Calculated properties

crystal, space group, case, method, remark, result, experiment
RbTlS, P3m1, -, DFT (PBEsol), -, volume per atom 33.3 A^3/atom, -
Ga7P2As4Sb, R3m, -, DFT (r2SCAN), -, volume per atom 22.8 A^3/atom, -
Be2PN3, Cmc21, under an applied pressure of 10 GPa, r2SCAN+D3(BJ), without LO-TO splitting, top zone-centre optical mode 1076 cm⁻¹, -
VTe2, P-3m1, applied [1-100]–[0001] shear of +2.4%, r2SCAN+SOC, "doubtful: the cells may be in different spin or electronic states, so their differences needn't come from the stated change", DOS within ~0.2 eV of E_F 0.703 states/eV per atom; largest local spin magnetic moment μ_spin 1.672 μ_B, -
tetradymite-type Bi2Se2Te, -, -, LDA (VWN), -, calculated smallest direct gap 0.598 eV, "Bi2Se2Te (alloy, R-3m): band gap 0.25 eV (ARPES at 10-80 K)"
Ta2Pb, I4/mmm, -1.2% biaxial strain in the (110) plane, DFT (r2SCAN), -, DOS within ~0.2 eV of E_F 0.349 states/eV per atom; ⟨v_F⟩ 5.574 10⁵ m/s; E_strained − E_unstrained 5.709 meV per atom; mean in-plane stress σ_∥ (positive = tensile) -4.005 GPa, -
Cs2NaFeCl6 double perovskite, Fm-3m, +2.25% shear strain between [001] and [110], PBEsol+U, -, total magnetic moment per atom 0.50 μB per atom, -
In2GaAsSb2, P3m1, -, DFT (r2SCAN), -, softest optical mode frequency at q = 0 (negative if unstable) 25.56 cm⁻¹, -